First-principles data

SCAN predicts that a neutral Ge interstitial in SiGe [P3m1] (under +1.5% of biaxial strain in the (0001) plane ({111} on the underlying cubic axes), 24-atom cell, Ge-rich) (remark: doubtful: it includes the strain energy of another functional's geometry) has an E_f of 3.7 eV.
GGA-PBEsol gives the (001) face of sanmartinite (zinc tungstate) (9.9 Å film) a mean NN distance of 1.845 Å, a slab thickness d between the centres of the outermost atoms of 9.298 Å and a separation of the closest pair of atoms of 1.788 Å.
PBEsol0 gives Cd2HgSe2S [P3m1] (remark: doubtful: it includes the strain energy of another functional's geometry) a mixing enthalpy with respect to P3m1 Cd₂HgS₃ and P3m1 Cd₂HgSe₃ of -0.252 meV per atom.
CHGNet 0.3.0 (machine-learned potential) predicts that the (11-20) face of BAlN₂ [P3m1] (5.7 Å film) has a surface energy of 0.0 J/m2.
PBE+D3(BJ) gives a sheet of NbSnS4 [C2/m] (2 layers) an energy of cleavage of 0.4 J/m2.
GGA-PBEsol gives the (100) face of MnNaP [P4/nmm] (5.6 Å film) a net magnetic moment μ of 0.8 Bohr magnetons per atom.
PBE+D3(BJ) predicts that an I dopant on a Te site (next to 3 Sc) in ScSbSeTe₂ [R3m] (1 in 14) (remark: doubtful) has a DOS within ~0.4 eV of EF of 0.174 states/eV per atom.
r²SCAN predicts that Cs2RbSn3I9 [P-3m1] has an electron effective mass of 0.09 mₑ.
GGA-PBEsol gives the (11-20) surface of TaSiC2 [P3m1] (6.4 Å film) a surface energy of 2.1 J/m2.
When HfTiO4 (orthorhombic alpha-PbO2 type, disordered, Pbcn) is measured, the formation enthalpy is -2034 kJ/mol (powder, 298 K, oxide-melt solution calorimetry with tabulated oxide enthalpies). GGA-PBE predicts that hafnium titanate (HfTiO₄) [P2₁] has an enthalpy of formation of -3.3 eV per atom.
GGA-PBEsol predicts that WMoPt2 [Pmm2] has a DOS within ~0.4 eV of EF of 0.650 states/eV per atom, a modulus of rigidity (Hill average) of 159.5 GPa, an isotropic Young's modulus in the Voigt–Reuss–Hill (VRH) scheme of 409.3 GPa and a Voigt-Reuss-Hill Poisson ratio ν_VRH of 0.283.
GGA-PBE predicts that Si4GeC3 [P-43m] has a S-wave velocity of the polycrystalline material of 5.484 km/s and a Debye temperature from elastic constants of 769.1 K.
GGA-PBE gives SnMg₂GeO₄ [Pm] an enthalpy of formation of -1.8 eV per atom.
LAK gives neutral P on the B site in boron phosphide (BP) [I-4m2] (under +1.5% of biaxial strain in the (001) plane, 32-atom cell, B-rich) (remark: doubtful: it includes the strain energy of another functional's geometry) an E_f of 5.3 eV.
AM05 gives a Cu dopant on a Si site (next to 2 Co and 2 Ni) in Ni₂CoSi₆ [Immm] (1 in 24) a DOS within ~0.4 eV of EF of 0.209 states/eV per atom.
GGA-PBE gives YAlScGaN4 [Cm] an enthalpy of formation of -1.1 eV per atom.
GGA-PBE gives the (010) face of MnMo [Cmmm] (10.6 Å film) (remark: doubtful) a calculated bandgap energy of 0.0 eV.
GGA-PBEsol predicts that a neutral Se vacancy in CdMnSSe [R3m] (32-atom cell) has a mean outward relaxation of the nearest neighbours around the defect of -0.206 Å and a maximum host-atom displacement of 0.524 Å.
GGA-PBEsol predicts that the (110) face of tetragonal germania (15.7 Å film) has an IP of 7.8 eV.
GGA-PBE gives a neutral Sb vacancy defect in Ga₂InAs₂Sb [P3m1] (24-atom cell) a DOS within ~0.4 eV of EF of 0.106 states/eV per atom.
GGA-PBEsol predicts that AlBP₂ [P-4m2] has a Γ-point frequency of the computational cell's topmost phonon branch of 665.6 cm⁻¹.
r²SCAN predicts that RuNi₃Si₈ [Pm-3m] has an enthalpy of formation of -0.4 eV per atom.
GGA-PBEsol predicts that CoTi [Pm-3m] (remark: doubtful) has a DOS within ~0.2 eV of EF of 1.364 states/eV per atom and a ⟨vF⟩ of 3.241 10⁵ m/s.
revPBE gives the (11-20) face of CdHgSTe [R3m] (4.4 Å film) an EA of 3.2 eV.